At the r²SCAN+rVV10 level, Ag5CoSn2 (Pmm2, orthorhombic) (remark: doubtful: it includes the strain energy of another functional's geometry) shows a ΔH_f of 0.19 eV per atom.

According to rev-vdW-DF2, WCr3O12 (Pm, monoclinic) has a ΔH_f of -1.79 eV per atom.

At the LDA level, sodium yttrium tetrafluoride (R-3m, rhombohedral) shows a ΔH_f of -3.89 eV per atom. In the lab, NaYF4 (alloy, P-6) shows a formation enthalpy of -2311 kJ/mol (298 K, oxide melt solution calorimetry).

At the rev-vdW-DF2 level, ordered RbGeCl1.5I1.5 (Pmmm, orthorhombic) shows a ΔH_f of -1.26 eV per atom.

According to PBE, Zr2PtZn (P4mm, tetragonal) has a ΔH_f of -0.57 eV per atom.

At the SevenNet-l3i5 (machine-learned potential) level, disodium telluride (Fm-3m, cubic) shows a ΔH_f of -0.95 eV per atom. In experiments on it, the formation enthalpy is -343.2 kJ/mol.

At the PBE level, InSc2N3 (P-3m1, trigonal) shows a ΔH_f of -1.14 eV per atom.

According to SevenNet-0 (machine-learned potential), Zr4Co7Ge6 (Im-3m, cubic) has a ΔH_f of -0.62 eV per atom.

According to r2SCAN, galena (lead sulphide) (Fm-3m, cubic) has a ΔH_f of -0.69 eV per atom. Experiment gives PbS (Fm-3m) a formation enthalpy of -99 kJ/mol (298 K).

According to LDA, ordered Ga0.5Al0.5P0.5Sb0.5 (P3m1, trigonal) has a ΔH_f of -0.26 eV per atom.

At the r²SCAN+D3(BJ) level, SiSSe (P3m1, trigonal) shows a ΔH_f of -0.53 eV per atom.

At the PBE+D3(BJ) level, ordered AlTe0.5Se0.5 (R3m, rhombohedral) shows a ΔH_f of -0.44 eV per atom.

At the PET-OMat-S+D3(BJ) (machine-learned potential) level, Sn3S2Se4 (P-3m1, trigonal) shows a ΔH_f of -0.43 eV per atom.

According to AM05, Ca2ZrRuO6 (P4/mmm, tetragonal) (remark: not the ground state; doubtful: it includes the strain energy of another functional's geometry) has a ΔH_f of -2.47 eV per atom.

At the LDA level, ordered GaSb0.8As0.2 (R3m, rhombohedral) shows a ΔH_f of -0.14 eV per atom.

At the r2SCAN level, disodium molybdate (Fd-3m, cubic) (remark: doubtful: it includes the strain energy of another functional's geometry) shows a ΔH_f of -2.25 eV per atom. Experimentally, Na2MoO4 (Fd-3m) has a formation enthalpy of -1466 kJ/mol (298 K).

At the PBEsol level, TaHfC (P3m1, trigonal) shows a ΔH_f of -0.64 eV per atom.

At the PBEsol level, AlCu (R-3m, rhombohedral) shows a ΔH_f of -0.12 eV per atom. Measurements on AlCu (η2, C2/m) find a formation enthalpy of -39.9 kJ/mol.

According to PBEsol, Hf2ZrNbO8 (Cmmm, orthorhombic) has a ΔH_f of -3.30 eV per atom.

According to PBE+rVV10L, CrAl2B2 (Imm2, orthorhombic) (remark: doubtful: it includes the strain energy of another functional's geometry) has a ΔH_f of 0.09 eV per atom.

At the PBE+U level, GdRu6GaGe5 (P6mm, hexagonal) shows a ΔH_f of -0.26 eV per atom.

According to PBEsol+D3(BJ), Ga3P2As (P3m1) has a ΔH_f of -0.31 eV per atom.

At the PBEsol level, Pb2TiSnO6 (P4/mmm, tetragonal) shows a ΔH_f of -1.88 eV per atom.

At the revPBE level, ordered Ga0.5Al0.5N (P3m1, trigonal) (P3m1 chemical order, 17% hetero-pairs) shows a ΔH_f of -0.73 eV per atom.